DFT (LDA) gives the α-AlNaH4 (101) surface (9.0-Å-thick slab) a theoretical energy band gap of 4.18 eV.
DFT-HSE06 predicts that the (100) surface of BaPdAlSi2 in I-4m2 (4.3 Å film) has a theoretical energy band gap of 0.00 eV.
DFT (LDA) predicts that MnV3 in Fm-3m has a theoretical energy band gap of 0.00 eV.
HISS predicts that Rh2Ta in Pnma has a theoretical energy band gap of 0.00 eV.
DFT-HSE06 predicts that the Ir2Nb2Mg (100) surface in P4/mbm (7.6-Å-thick slab) has a theoretical energy band gap of 0.00 eV.
DFT-PBEsol gives the Ag2GeS3 (100) surface in Imm2 (3.8-Å-thick slab) a theoretical energy band gap of 1.52 eV. Measurements on bulk Ag2GeS3 (Cmc21) find a band gap of 1.98 eV (optical absorption edge).
DFT-HSE06 gives the Hf2Si (10-10) surface in P-62m (18.8-Å-thick slab) a theoretical energy band gap of 0.00 eV.
DFT-HSE06 predicts that CuBiO2 in C2/m has a theoretical energy band gap of 1.74 eV.
r2SCAN+rVV10 predicts that SnInNi2Co2Sb2 in Pmm2 has a theoretical energy band gap of 0.00 eV.
HISS gives GaNi2AgF8 in Cmmm a theoretical energy band gap of 4.31 eV.
DFT-HSE06 gives ZrTe2 in C2/m a theoretical energy band gap of 0.00 eV.
HISS+SOC gives the (100) surface of CsPbBr3 in Cmcm (4.5 Å film) a theoretical energy band gap of 3.35 eV.
DFT-PBEsol predicts that the In2PAs (100) surface in Pca2_1 (10.9-Å-thick slab) has a theoretical energy band gap of 0.50 eV.
HISS gives In2S3 in Pbam a theoretical energy band gap of 2.53 eV. Experiment gives In2S3 (β, I41/amd) a band gap of 2.1 eV (indirect).
DFT-HSE06 predicts that AlLuHF5 in I4mm (remark: doubtful: two programs disagree under PBEsol) has a theoretical energy band gap of 8.13 eV.
HSE06+D3(BJ) gives IrLi2I5Br in Cm (remark: doubtful: a missing or small moment may come from starting with too little spin, or none) a theoretical energy band gap of 0.00 eV.
DFT-HSE06 gives the Al3Co (100) surface in P4_2/mnm (6.2-Å-thick slab) a theoretical energy band gap of 0.00 eV.
DFT (LDA) gives the (100) surface of Ga4GeSb2Te in I-42m (9.0 Å film) (remark: doubtful: the gap is so narrow that the bands may be crossed or inverted) a theoretical energy band gap of 0.08 eV.
DFT-HSE06 gives the PdPt2Ge4 (11-20) surface in R-3m (6.0-Å-thick slab) a theoretical energy band gap of 0.00 eV.
DFT-r2SCAN predicts that the VTi2Si3 (010) surface in Amm2 (9.3-Å-thick slab) has a theoretical energy band gap of 0.00 eV.
HISS+SOC predicts that the NiFr2Cl6 (110) surface in Fm-3m (3.6-Å-thick slab) has a theoretical energy band gap of 2.79 eV.
DFT-HSE06 gives a (100) film of HfGeTe (about 10 Å thick) a theoretical energy band gap of 0.00 eV.
DFT-HSE06 gives the La2PAs (110) surface in P4/mmm (12.1-Å-thick slab) a theoretical energy band gap of 0.18 eV.
HISS predicts that the CdPb5S6 (010) surface in C2/m (12.3-Å-thick slab) has a theoretical energy band gap of 2.13 eV.